First-principles data

r2SCAN linear response, mean field run on sodium iron arsenide [P4/nmm, No. 129] finished: mean-field Néel temperature T_N from linear-response theory = 332 K
r²SCAN run on AgBaLi2 [P4/nmm, No. 129] finished: mass per unit volume = 3.53 g/cm^3, E_coh = 2.08 eV per atom, total DOS at the Fermi energy = 0.612 per eV per atom
r2SCAN+rVV10 run on MoO6Pb2Zn [Cm, No. 8] finished: average volume per atom = 13.3 A^3/atom
r2SCAN+U run on sodium nickelate [Pna21, No. 33] finished: mass per unit volume = 3.63 g/cm^3 [experiment: NaNiO2 (monoclinic low-temperature form, C2/m): density 4.72 g/cm³]
r2SCAN+rVV10 run on KRuO4 [I41/a] finished: magnetic moment = 0.00 Bohr magnetons per atom
r2SCAN+rVV10 run on K2HgSe2 [Ibam], no spin finished: bulk modulus B_0 = 23 GPa
r2SCAN+U run on Cl2F4ScV [P1, No. 1] finished: bulk modulus B_0 = 33 GPa
r²SCAN run on praseodymium mononitride [P63mc, No. 186] finished: enthalpy of formation = -1.46 eV per atom [experiment: PrN (Fm-3m): formation enthalpy -321.3 kJ/mol (powder, 298 K, oxide melt solution calorimetry)]
r²SCAN run on B2 AgLu, element: H finished: average binding energy E_b of the hydrogen filling the structure = 0.22 eV
r2SCAN+rVV10 run on delafossite silver chromite [R-3m, No. 166] finished: mass per unit volume = 6.78 g/cm^3, energy above the convex hull of competing phases = -20 meV per atom, E_coh = 4.86 eV per atom [experiment: density 6850 kg/m³]
HSE06 run on AlNaS2 [I4/mcm, No. 140] finished: computed E_g (direct) = 4.66 eV
r2SCANh run on beryllium nitride [P63/mmc, No. 194] finished: average volume per atom = 6.7 A^3/atom [experiment: Be3N2 (Ia-3): volume 6.75 Å³/atom (diffraction)]